{"compound": "CSe₂", "space_group": "P4₂/mnm", "method": "PBEsol+D3", "cell volume per atom [A^3/atom]": 28}
{"compound": "Au₂ZnSiS₄", "space_group": "I-4", "method": "PET-MAD-S 1.6 (machine-learned potential)", "formation energy per atom [eV per atom]": -0.4}
{"compound": "I₂Br", "space_group": "C2", "method": "SOGGA", "electron band mass [m₀]": 0.72}
{"compound": "HfNbPtS6", "space_group": "P3m1", "system": "-3% biaxial strain in the (0001) plane", "method": "r2SCAN+rVV10", "DOS near E_F (about ±0.2 eV) [states/eV per atom]": 0.253}
{"compound": "CuIrNi₂Al₄", "space_group": "Pmm2", "method": "PBEsol", "formation energy per atom [eV per atom]": -0.6}
{"compound": "AgMnBi", "space_group": "P4/nmm", "method": "r²SCAN", "net magnetization [μ_B/atom]": 0.0}
{"compound": "CdHg₃S₂TeSe", "space_group": "Imm2", "system": "ordering with Imm2 symmetry, 100% of pairs unlike", "method": "WC", "remark": "doubtful: it includes the strain energy of another functional's geometry", "configurational energy (Amm2 ordering taken as zero) [meV/atom]": -5.077}
{"compound": "CrRh2Ni9", "space_group": "P4/mmm", "method": "PBEsol", "cell volume per atom [A^3/atom]": 11}
{"compound": "LaB4C4", "space_group": "P-6m2", "system": "+1.2% biaxial strain in the (0001) plane", "method": "r²SCAN", "a [angstrom]": 5.461, "c-axis length [angstrom]": 4.629, "volumetric mass density [g cm⁻³]": 3.198, "mean nearest-neighbour (NN) spacing [angstrom]": 1.703, "shortest C–neighbor distance in the first coordination shell [angstrom]": 1.550, "d_max from C to its first coordination shell [angstrom]": 1.587}
{"compound": "ZrMnGe", "space_group": "P-62m", "system": "FM configuration", "method": "LDA", "spin polarization ratio near the Fermi energy [%]": -18.74}
{"compound": "In2Al2PAs3", "space_group": "Cmmm", "method": "HSE06", "remark": "doubtful: it includes the strain energy of another functional's geometry", "formation energy per atom [eV per atom]": -0.1}
{"compound": "CaAl2As2", "space_group": "R-3m", "method": "r2SCAN-L", "computed E_gap [eV]": 0.5}
{"compound": "TaS₂", "space_group": "Pa-3", "method": "LDA", "cell volume per atom [A^3/atom]": 18, "measured": "TaS2 (Fmm2): volume = 35.06 Å³/atom (diffraction)"}
{"compound": "La₃Pt₂CuIn₃", "space_group": "P-62m", "method": "SevenNet-l3i5 (machine-learned potential)", "stiffness matrix element C44 [GPa]": 22.22, "polycrystalline Poisson's ratio ν (Hill average)": 0.390, "longitudinal sound speed in the polycrystalline material [km s⁻¹]": 3.328, "polycrystalline transverse sound velocity [km s⁻¹]": 1.416, "Debye temperature from elastic wave velocities [K]": 164.8}
{"compound": "KZnCoH6", "space_group": "P312", "system": "at 5 GPa", "method": "r²SCAN", "cell volume per atom [A^3/atom]": 10}
{"compound": "Cd₃SeTe₂", "space_group": "I4/mmm", "method": "PBEsol", "formation energy per atom [eV per atom]": -0.3}